Computed values

When MgIr2S4 [Fd-3m, no. 227] (temperature: 800) is calculated with HSE06, the lattice thermal conductivity in its best direction at 800 K by the Boltzmann equation in HSE06 is 10.66 W/(m K), the mean lattice thermal conductivity with one isotope of each element at 800 K by the Boltzmann equation in HSE06 is 10.70 W/(m K), the share of the heat-carrying phonons' scattering that is by four-phonon collisions at 800 K by the Boltzmann equation in HSE06 is 8.9 %, the free path beyond which half of the heat is carried at 800 K by the Boltzmann equation in HSE06 is 89.0 nm, the lattice thermal conductivity along a at 800 K by the Boltzmann equation in HSE06 is 10.66 W/(m K) and the lattice thermal conductivity along b at 800 K by the Boltzmann equation in HSE06 is 10.66 W/(m K).
We ran PBEsol on Li2CoZnH6 [Fm-3m, no. 225] and found that its magnetic moment is 0.00 μB/atom.
We ran PBEsol, with HSE06's band energies on ZnGa2GeAs4 [I-42m, no. 121] (carriers: both) and found that its size of the Seebeck coefficient with 10¹⁸ electrons per cm³, by that model is 160 μV/K, its electrons' density-of-states mass on HSE06's bands is 0.09 mₑ, its hole mobility from full matrix elements, along the best axis is 660 cm²/(V s), its hole mobility in the basal plane, where the crystal is tetragonal, trigonal or hexagonal is 570 cm²/(V s), its hole mobility along c, where the crystal is tetragonal, trigonal or hexagonal is 660 cm²/(V s) and its weighted hole mobility, the mobility times the density-of-states mass to the power 3/2 is 150 cm²/(V s).
When NF3 [P-1, no. 2] is calculated with the Bethe-Salpeter equation for an X-ray absorption spectrum (on r2SCAN's bands) (remark: at one of F's 3 sites), the cross-section at the first peak of the F K edge by the Bethe-Salpeter equation is 4.82 Mb.
When MgTe [F-43m] (temperature: 600, bands: hse06, carriers: electrons, doping: 19) is calculated with strained cells' levels (r2SCAN, without spin-orbit coupling), the electrons' deformation potential is 3.4 eV.
We ran r2SCAN on BaPb3Fe2Nb2O12 [P42nm, no. 102] and found that its largest atomic moment is 3.72 μB, its magnetisation is 0.00 T and its lead of parallel spins over the best other order is -17 meV per magnetic atom.
In experiments on SiO2 (rutile (stishovite), P42/mnm), the highest zone-centre phonon is 967 cm⁻¹ (Raman scattering). When SiO2 [I41/a, no. 88] is calculated with a learned potential, harmonic, on a structure that the potential relaxed and DFT didn't, the lowest optical phonon at Γ (negative if imaginary) by a learned potential is -16 cm⁻¹, the highest phonon at Γ without the LO shift by a learned potential is 1249 cm⁻¹, the lowest phonon among the waves that double the cell (negative if imaginary) by a learned potential is -38 cm⁻¹, the most imaginary phonon (negative, or 0 if there is none) by a learned potential is -38 cm⁻¹ and the top of the phonon spectrum by a learned potential is 1313 cm⁻¹.
When MoRu6Al5 [Immm, no. 71] is calculated with r2SCAN, the phonon-limited resistivity at 300 K along the best direction in r2SCAN, with any correction for spin-orbit coupling is 11.87 μΩ cm.
We ran r2SCAN+rVV10 on the (010) surface of BeSiN2 [Pmc21] and found that its ionization potential is 6.60 eV.
When AgZn3 [P-6m2, no. 187] is calculated with r2SCAN, the shear modulus is 38 GPa and the Young's modulus is 100 GPa.
When PbIn2S4 [Pnma, no. 62] is calculated with r2SCAN, the electronic permittivity is 9.15, the lowest optical vibration is 24 cm⁻¹, the highest vibration at Γ, with the longitudinal shift is 328 cm⁻¹, the largest principal refractive index is 3.03 and the mean Born charge of In is 3.99 e.
When Be18Al3CrO24 [P-31m] is calculated with r2SCAN+U, the density is 3.30 g/cm³ and the energy above competing phases is 42 meV/atom.
We ran HSEsol on BiInO3 [Pnma, no. 62] and found that its magnetic moment is 0.00 μB/atom.
We ran r2SCAN on YCu2Zn [P63/mmc, no. 194] and found that its resistivity at 300 K of a square wire 8 nm wide in r2SCAN is 28.0 μΩ cm.
We ran r2SCAN+rVV10 on Li2BeSnTe4 [Pm, no. 6] and found that its bulk modulus is 29 GPa.
We ran phonons at Γ and the response to a field (r2SCAN+rVV10) on CdZnAs4 [F222, no. 22] (temperature: 900, bands: hse06, carriers: holes, doping: 19) and found that its static permittivity, as AMSET was given it is 18.6 and its polar phonon's effective energy is 15 meV.
We ran the bands' velocities (r2SCAN, with PBEsol's spin-orbit correction) on Y3Te4 [R-3m] (spin-orbit: if heavy) and found that its plasma energy in r2SCAN is 2.35 eV.
When Cd6InSb4I3 [R3, no. 146] is calculated with r2SCAN+rVV10, the density is 5.38 g/cm³ and the cohesive energy is 2.13 eV/atom.
We ran r2SCAN+rVV10 on PbThN2 [R-3m, no. 166] and found that its density is 10.67 g/cm³ and its cohesive energy is 5.59 eV/atom.
We ran r2SCAN+rVV10 on Al3SbTe3 [Amm2, no. 38] and found that its density is 4.34 g/cm³, its energy above competing phases is 70 meV/atom and its cohesive energy is 3.45 eV/atom.
When BaSr2SnSeS3 [Cm, no. 8] is calculated with r2SCAN+rVV10, the volume is 29.1 Å³/atom.
We ran r2SCAN on GaAl6Sb7 [P63] and found that its volume is 29.4 Å³/atom.
When TlCuF6 [R-3, no. 148] is calculated with r2SCAN+U, the bulk modulus is 39 GPa.
We ran HSEsol on Na2Zn4W4SiO16F6 [C2/m, no. 12] and found that its theoretical least direct gap is 4.80 eV, its theoretical band gap with spin-orbit coupling is 4.67 eV, its density is 6.47 g/cm³ and its energy above competing phases is 38 meV/atom.
We ran a photodiode's simulation (drift-diffusion, with HSE06's gap and AMSET on r2SCAN's bands) on BiZnAlSe4 [P4/nnc, no. 126] (wavelength: 355, thickness: 2000, diameter: 80, bias: 5, gap: HSE06, bands: semilocal) and found that its photodiode bandwidth is 2.09 GHz, its quantum efficiency at 355 nm is 100 %, its bandwidth-efficiency product is 2.09 GHz and its saturation current density is 343.6 A/cm².
When CsHo2Te3 [P-3m1] is calculated with r2SCAN, the spin polarisation of the current, negative for the minority spin is 0.00 %, the lowest plasma frequency of any direction is 0.68 eV, the highest plasma frequency of any direction is 3.37 eV, the resistivity times mean free path is 39.8 10⁻¹⁶ Ω m², the resistivity times mean free path, along the best axis is 27.1 10⁻¹⁶ Ω m² and the resistivity times mean free path, along the worst axis is 648.9 10⁻¹⁶ Ω m².
We ran r2SCAN on Ni4BeSi(310) [C2/m, no. 12] (non-spin-polarized) and found that its surface energy is 2.01 J/m2.
We ran r2SCAN on Rb3Ca2VMo2O12 [C2, no. 5] and found that its electronic permittivity by r2SCAN is 2.97.
We ran HSE06 on In3AsS3 [Cm, no. 8] and found that its theoretical band gap is 1.25 eV.
We ran r2SCAN on Ce2CdN2Se2 [P42/nmc, no. 137] and found that its volume is 20.9 Å³/atom.
When Co3Te4 [Fd-3m, no. 227] is calculated with r2SCAN (remark: the magnetic order is undecided), the magnetic moment is 0.00 μB/atom.
When BaScSnWO5N [Cm, no. 8] is calculated with r2SCAN, the magnetic moment is 0.00 μB/atom.